{"formula": "rhombohedral CaBiO3 (calcium bismuth oxide)", "sg": "R3", "xc": "Boltzmann equation in r2SCAN", "share of the lattice thermal conductivity that is tunnelling between modes at 300 K by the Boltzmann equation in r2SCAN [%]": 12.00, "ratio of the best direction's lattice thermal conductivity to the worst's at 300 K by the Boltzmann equation in r2SCAN": 1.15, "lattice thermal conductivity in its worst direction at 300 K by the Boltzmann equation in r2SCAN [W/(m K)]": 3.31, "mean width of the phonons, as a share of their frequency, at 300 K by the Boltzmann equation in r2SCAN [%]": 3.50, "mean lattice thermal conductivity in r2SCAN at 300 K [W/(m K)]": 3.64}
{"formula": "HgZnS2", "sg": "R3m", "xc": "Boltzmann equation in r2SCAN", "share of the lattice thermal conductivity that is tunnelling between modes at 300 K by the Boltzmann equation in r2SCAN [%]": 5.94, "ratio of the best direction's lattice thermal conductivity to the worst's at 300 K by the Boltzmann equation in r2SCAN": 1.69, "lattice thermal conductivity in its worst direction at 300 K by the Boltzmann equation in r2SCAN [W/(m K)]": 1.18, "mean width of the phonons, as a share of their frequency, at 300 K by the Boltzmann equation in r2SCAN [%]": 4.58, "mean lattice thermal conductivity in r2SCAN at 300 K [W/(m K)]": 1.7}
{"formula": "tetragonal AgCuHgSnTe4", "sg": "I-4", "xc": "Boltzmann equation in r2SCAN", "share of the lattice thermal conductivity that is tunnelling between modes at 300 K by the Boltzmann equation in r2SCAN [%]": 5.00, "mean width of the phonons, as a share of their frequency, in r2SCAN at 300 K [%]": 4.3}
{"formula": "monoclinic AgZnInSe3 (silver zinc indium selenide)", "sg": "Cm", "xc": "Boltzmann equation in r2SCAN", "share of the lattice thermal conductivity that is tunnelling between modes at 300 K by the Boltzmann equation in r2SCAN [%]": 5.00, "ratio of the best direction's lattice thermal conductivity to the worst's at 300 K by the Boltzmann equation in r2SCAN": 1.30, "lattice thermal conductivity in its worst direction at 300 K by the Boltzmann equation in r2SCAN [W/(m K)]": 1.59, "mean width of the phonons, as a share of their frequency, at 300 K by the Boltzmann equation in r2SCAN [%]": 4.20, "mean lattice thermal conductivity in r2SCAN at 300 K [W/(m K)]": 1.79}
{"formula": "triclinic CaSi2O5", "sg": "P-1", "xc": "Boltzmann equation in r2SCAN", "share of the lattice thermal conductivity that is tunnelling between modes at 300 K by the Boltzmann equation in r2SCAN [%]": 10.90, "ratio of the best direction's lattice thermal conductivity to the worst's at 300 K by the Boltzmann equation in r2SCAN": 2.10, "lattice thermal conductivity in its worst direction at 300 K by the Boltzmann equation in r2SCAN [W/(m K)]": 4.20, "mean width of the phonons, as a share of their frequency, in r2SCAN at 300 K [%]": 1.3, "mean lattice thermal conductivity at 300 K by the Boltzmann equation in r2SCAN [W/(m K)]": 6.72}
{"formula": "orthorhombic Pb2Ga2S5 (lead gallium sulfide)", "sg": "Pna21", "xc": "Boltzmann equation in r2SCAN", "share of the lattice thermal conductivity that is tunnelling between modes at 300 K by the Boltzmann equation in r2SCAN [%]": 18.04, "ratio of the lattice thermal conductivity in r2SCAN at 300 K in the best direction to that in the worst": 1.45, "lattice thermal conductivity in r2SCAN at 300 K in the worst direction [W/(m K)]": 0.74, "mean width of the phonons, as a share of their frequency, in r2SCAN at 300 K [%]": 2.9, "mean lattice thermal conductivity at 300 K by the Boltzmann equation in r2SCAN [W/(m K)]": 0.93}
{"formula": "CaCo2O4", "sg": "Pnma", "xc": "Boltzmann equation in r2SCAN", "share of the lattice thermal conductivity that is tunnelling between modes at 300 K by the Boltzmann equation in r2SCAN [%]": 1.51, "ratio of the best direction's lattice thermal conductivity to the worst's at 300 K by the Boltzmann equation in r2SCAN": 2.71, "lattice thermal conductivity in its worst direction at 300 K by the Boltzmann equation in r2SCAN [W/(m K)]": 18.25, "mean width of the phonons, as a share of their frequency, at 300 K by the Boltzmann equation in r2SCAN [%]": 0.56, "mean lattice thermal conductivity in r2SCAN at 300 K [W/(m K)]": 29.0}
{"formula": "hexagonal ScInO3 (scandium indium oxide)", "sg": "P63cm", "xc": "Boltzmann equation in r2SCAN", "share of the lattice thermal conductivity that is tunnelling between modes at 300 K by the Boltzmann equation in r2SCAN [%]": 25.20, "ratio of the best direction's lattice thermal conductivity to the worst's at 300 K by the Boltzmann equation in r2SCAN": 1.55, "lattice thermal conductivity in its worst direction at 300 K by the Boltzmann equation in r2SCAN [W/(m K)]": 2.27, "mean width of the phonons, as a share of their frequency, at 300 K by the Boltzmann equation in r2SCAN [%]": 5.09, "mean lattice thermal conductivity at 300 K by the Boltzmann equation in r2SCAN [W/(m K)]": 2.69}
{"formula": "tetragonal BeHgGe2As4", "sg": "I-4", "xc": "Boltzmann equation in r2SCAN", "share of the lattice thermal conductivity that is tunnelling between modes at 300 K by the Boltzmann equation in r2SCAN [%]": 0.76, "ratio of the best direction's lattice thermal conductivity to the worst's at 300 K by the Boltzmann equation in r2SCAN": 1.29, "lattice thermal conductivity in its worst direction at 300 K by the Boltzmann equation in r2SCAN [W/(m K)]": 5.38, "mean width of the phonons, as a share of their frequency, at 300 K by the Boltzmann equation in r2SCAN [%]": 0.74, "mean lattice thermal conductivity in r2SCAN at 300 K [W/(m K)]": 6.41}
{"formula": "cubic Cd3BeTe4 (cadmium beryllium telluride)", "sg": "P-43m", "xc": "Boltzmann equation in r2SCAN+rVV10", "share of the lattice thermal conductivity that is tunnelling between modes at 300 K by the Boltzmann equation in r2SCAN [%]": 2.34, "ratio of the best direction's lattice thermal conductivity to the worst's at 300 K by the Boltzmann equation in r2SCAN": 1.00, "lattice thermal conductivity in its worst direction at 300 K by the Boltzmann equation in r2SCAN [W/(m K)]": 4.47, "mean width of the phonons, as a share of their frequency, at 300 K by the Boltzmann equation in r2SCAN [%]": 1.23, "mean lattice thermal conductivity at 300 K by the Boltzmann equation in r2SCAN [W/(m K)]": 4.47, "mean lattice thermal conductivity in r2SCAN with dispersion forces at 300 K in grains of 20 nm [W/(m K)]": 1.36}
{"formula": "orthorhombic K2Te3 (potassium telluride)", "sg": "Pnma", "xc": "Boltzmann equation in r2SCAN+rVV10", "share of the lattice thermal conductivity that is tunnelling between modes at 300 K by the Boltzmann equation in r2SCAN [%]": 20.47, "ratio of the best direction's lattice thermal conductivity to the worst's at 300 K by the Boltzmann equation in r2SCAN": 1.06, "lattice thermal conductivity in its worst direction at 300 K by the Boltzmann equation in r2SCAN [W/(m K)]": 0.53, "mean width of the phonons, as a share of their frequency, at 300 K by the Boltzmann equation in r2SCAN [%]": 4.95, "mean lattice thermal conductivity at 300 K by the Boltzmann equation in r2SCAN [W/(m K)]": 0.54}
{"formula": "AgMg2GaTe4", "sg": "I-42m", "xc": "Boltzmann equation in r2SCAN", "share of the lattice thermal conductivity that is tunnelling between modes at 300 K by the Boltzmann equation in r2SCAN [%]": 2.69, "ratio of the best direction's lattice thermal conductivity to the worst's at 300 K by the Boltzmann equation in r2SCAN": 1.01, "lattice thermal conductivity in its worst direction at 300 K by the Boltzmann equation in r2SCAN [W/(m K)]": 2.73, "mean width of the phonons, as a share of their frequency, at 300 K by the Boltzmann equation in r2SCAN [%]": 1.53, "mean lattice thermal conductivity in r2SCAN at 300 K [W/(m K)]": 2.7}
{"formula": "rhombohedral SbSiTe3", "sg": "R-3", "xc": "Boltzmann equation in r2SCAN+rVV10", "share of the lattice thermal conductivity that is tunnelling between modes at 300 K by the Boltzmann equation in r2SCAN [%]": 5.28, "ratio of the best direction's lattice thermal conductivity to the worst's at 300 K by the Boltzmann equation in r2SCAN": 3.62, "lattice thermal conductivity in its worst direction at 300 K by the Boltzmann equation in r2SCAN [W/(m K)]": 0.73, "mean width of the phonons, as a share of their frequency, at 300 K by the Boltzmann equation in r2SCAN [%]": 1.62, "mean lattice thermal conductivity at 300 K by the Boltzmann equation in r2SCAN [W/(m K)]": 1.99, "mean lattice thermal conductivity in r2SCAN with dispersion forces at 300 K in grains of 20 nm [W/(m K)]": 0.873, "experiment": "thermal conductivity = 1 W/(m K) (polycrystal, 310 K, less the electrons' part)"}
{"formula": "Ag2BeSiTe4", "sg": "I-4", "xc": "Boltzmann equation in r2SCAN+rVV10", "share of the lattice thermal conductivity that is tunnelling between modes at 300 K by the Boltzmann equation in r2SCAN [%]": 6.20, "ratio of the lattice thermal conductivity in r2SCAN with dispersion forces at 300 K in the best direction to that in the worst": 1.19, "lattice thermal conductivity in r2SCAN with dispersion forces at 300 K in the worst direction [W/(m K)]": 1.31, "mean width of the phonons, as a share of their frequency, in r2SCAN with dispersion forces at 300 K [%]": 2.7, "mean lattice thermal conductivity at 300 K by the Boltzmann equation in r2SCAN [W/(m K)]": 1.48}
{"formula": "rhombohedral SnGe4Te4Se", "sg": "R3m", "xc": "Boltzmann equation in r2SCAN+rVV10", "share of the lattice thermal conductivity that is tunnelling between modes at 300 K by the Boltzmann equation in r2SCAN [%]": 10.55, "ratio of the best direction's lattice thermal conductivity to the worst's at 300 K by the Boltzmann equation in r2SCAN": 1.94, "lattice thermal conductivity in its worst direction at 300 K by the Boltzmann equation in r2SCAN [W/(m K)]": 1.51, "mean width of the phonons, as a share of their frequency, at 300 K by the Boltzmann equation in r2SCAN [%]": 1.82, "mean lattice thermal conductivity at 300 K by the Boltzmann equation in r2SCAN [W/(m K)]": 2.46}
{"formula": "rhombohedral GaTe (gallium telluride)", "sg": "R3m", "xc": "Boltzmann equation in r2SCAN+D4", "share of the lattice thermal conductivity that is tunnelling between modes at 300 K by the Boltzmann equation in r2SCAN [%]": 0.16, "mean lattice thermal conductivity in r2SCAN with dispersion forces at 300 K [W/(m K)]": 12.8, "mean width of the phonons, as a share of their frequency, at 300 K by the Boltzmann equation in r2SCAN [%]": 0.62, "lattice thermal conductivity in its worst direction at 300 K by the Boltzmann equation in r2SCAN [W/(m K)]": 1.38, "ratio of the best direction's lattice thermal conductivity to the worst's at 300 K by the Boltzmann equation in r2SCAN": 13.47, "experiment": "GaTe (C2/m): thermal conductivity = 8 W/(m K) (single crystal, 300 K, laser flash)"}
{"formula": "trigonal LiRhS2 (lithium rhodium sulfide)", "sg": "P-3m1", "xc": "Boltzmann equation in r2SCAN", "share of the lattice thermal conductivity that is tunnelling between modes at 300 K by the Boltzmann equation in r2SCAN [%]": 1.61, "ratio of the best direction's lattice thermal conductivity to the worst's at 300 K by the Boltzmann equation in r2SCAN": 8.12, "lattice thermal conductivity in its worst direction at 300 K by the Boltzmann equation in r2SCAN [W/(m K)]": 1.79, "mean width of the phonons, as a share of their frequency, in r2SCAN at 300 K [%]": 2.4, "mean lattice thermal conductivity at 300 K by the Boltzmann equation in r2SCAN [W/(m K)]": 10.31}
{"formula": "monoclinic Cu2Al2TeS3", "sg": "C2", "xc": "Boltzmann equation in r2SCAN", "share of the lattice thermal conductivity that is tunnelling between modes at 300 K by the Boltzmann equation in r2SCAN [%]": 2.06, "ratio of the best direction's lattice thermal conductivity to the worst's at 300 K by the Boltzmann equation in r2SCAN": 1.26, "lattice thermal conductivity in its worst direction at 300 K by the Boltzmann equation in r2SCAN [W/(m K)]": 5.03, "mean width of the phonons, as a share of their frequency, at 300 K by the Boltzmann equation in r2SCAN [%]": 3.22, "mean lattice thermal conductivity in r2SCAN at 300 K [W/(m K)]": 5.76}
{"formula": "BeB2C2", "sg": "Pmmn", "xc": "Boltzmann equation in r2SCAN", "share of the lattice thermal conductivity that is tunnelling between modes at 300 K by the Boltzmann equation in r2SCAN [%]": 0.00, "ratio of the best direction's lattice thermal conductivity to the worst's at 300 K by the Boltzmann equation in r2SCAN": 3.84, "lattice thermal conductivity in its worst direction at 300 K by the Boltzmann equation in r2SCAN [W/(m K)]": 42.71, "mean width of the phonons, as a share of their frequency, in r2SCAN at 300 K [%]": 0.4, "mean lattice thermal conductivity in r2SCAN at 300 K [W/(m K)]": 122.17}
{"formula": "monoclinic CaLaFeTaO6", "sg": "Pc", "xc": "Boltzmann equation in r2SCAN", "share of the lattice thermal conductivity that is tunnelling between modes at 300 K by the Boltzmann equation in r2SCAN [%]": 19.00, "mean width of the phonons, as a share of their frequency, at 300 K by the Boltzmann equation in r2SCAN [%]": 3.10}
{"formula": "rhombohedral CdAl4Sb4S", "sg": "R3m", "xc": "Boltzmann equation in r2SCAN", "share of the lattice thermal conductivity that is tunnelling between modes at 300 K by the Boltzmann equation in r2SCAN [%]": 0.47, "ratio of the lattice thermal conductivity in r2SCAN at 300 K in the best direction to that in the worst": 1.9, "lattice thermal conductivity in r2SCAN at 300 K in the worst direction [W/(m K)]": 7.91, "mean width of the phonons, as a share of their frequency, in r2SCAN at 300 K [%]": 0.6, "mean lattice thermal conductivity at 300 K by the Boltzmann equation in r2SCAN [W/(m K)]": 12.66}
{"formula": "monoclinic CaV2O6 (calcium vanadium oxide)", "sg": "C2/m", "xc": "Boltzmann equation in r2SCAN", "share of the lattice thermal conductivity that is tunnelling between modes at 300 K by the Boltzmann equation in r2SCAN [%]": 10.81, "ratio of the best direction's lattice thermal conductivity to the worst's at 300 K by the Boltzmann equation in r2SCAN": 3.68, "lattice thermal conductivity in its worst direction at 300 K by the Boltzmann equation in r2SCAN [W/(m K)]": 1.87, "mean width of the phonons, as a share of their frequency, at 300 K by the Boltzmann equation in r2SCAN [%]": 3.75, "mean lattice thermal conductivity in r2SCAN at 300 K [W/(m K)]": 4.06}
{"formula": "rutile SnO2", "xc": "Boltzmann equation in r2SCAN", "share of the lattice thermal conductivity that is tunnelling between modes at 300 K by the Boltzmann equation in r2SCAN [%]": 0.33, "ratio of the lattice thermal conductivity in r2SCAN at 300 K in the best direction to that in the worst": 1.53, "lattice thermal conductivity in r2SCAN at 300 K in the worst direction [W/(m K)]": 39.24, "mean width of the phonons, as a share of their frequency, in r2SCAN at 300 K [%]": 0.7, "mean lattice thermal conductivity at 300 K by the Boltzmann equation in r2SCAN [W/(m K)]": 46.12, "experiment": "thermal conductivity = 0.302 W/(cm K) (ceramic, 310.5 K, 98 wt% SnO2, bulk density 6.56 g/cm3)"}
{"formula": "tetragonal Ag2GaBO4", "sg": "I-4", "xc": "Boltzmann equation in r2SCAN", "share of the lattice thermal conductivity that is tunnelling between modes at 300 K by the Boltzmann equation in r2SCAN [%]": 19.92, "ratio of the lattice thermal conductivity in r2SCAN at 300 K in the best direction to that in the worst": 1.31, "lattice thermal conductivity in r2SCAN at 300 K in the worst direction [W/(m K)]": 1.22, "mean width of the phonons, as a share of their frequency, in r2SCAN at 300 K [%]": 5.0, "mean lattice thermal conductivity at 300 K by the Boltzmann equation in r2SCAN [W/(m K)]": 1.47}